Simulation summary

r2SCAN+D4 run on KBiSTe (space group #160), P incorporated on the Te sublattice, 1 in 7 (remark: doubtful: the moment doesn't fit the electron count, so bands are partly filled on this k-mesh) finished: computed largest spacing between adjacent energy levels near the Fermi level = 1.668 eV, computed gap between the highest occupied and lowest unoccupied levels = 0.000 eV
DFT-r2SCAN run on SnGe6Se3Te4 (space group #8), Cu incorporated on the Sn sublattice, 1 in 4 finished: computed largest spacing between adjacent energy levels near the Fermi level = 0.295 eV, computed gap between the highest occupied and lowest unoccupied levels = 0.000 eV
DD-PBE0 run on Pt2SSe (space group P-4m2) finished: computed largest spacing between adjacent energy levels near the Fermi level = 0.690 eV, computed gap between the highest occupied and lowest unoccupied levels = 0.690 eV
optPBE-vdW run on HfTi5N4O6 (space group Cm), V substituting for Ti (site 2 of 5), 1 in 15 (remark: doubtful) finished: computed largest spacing between adjacent energy levels near the Fermi level = 1.227 eV
DD-RSH-CAM+SOC run on Bi2SO6 (space group #15), Te incorporated on the S sublattice, 1 in 4 finished: computed largest spacing between adjacent energy levels near the Fermi level = 3.908 eV, computed gap between the highest occupied and lowest unoccupied levels = 3.908 eV
DD-r2SCANH run on rubidium gallium bromide (RbGaBr6) (space group #1), S incorporated on the Br sublattice (site 3 of 6), 1 in 18 (remark: doubtful) finished: computed largest spacing between adjacent energy levels near the Fermi level = 4.100 eV
DD-r2SCANH run on Sr2SiS4 (space group #11), Te incorporated on the S sublattice (site 2 of 3), 1 in 16 finished: computed largest spacing between adjacent energy levels near the Fermi level = 4.357 eV, computed gap between the highest occupied and lowest unoccupied levels = 4.357 eV [measured: Sr2SiS4 (P21/m): optical gap 4.35 eV (roughly, the onset of absorption, at an unstated temperature, by diffuse reflectance, on a powder)]
DFT-r2SCAN run on Al5AsSb4 (space group I-4) finished: computed largest spacing between adjacent energy levels near the Fermi level = 1.539 eV, computed gap between the highest occupied and lowest unoccupied levels = 1.539 eV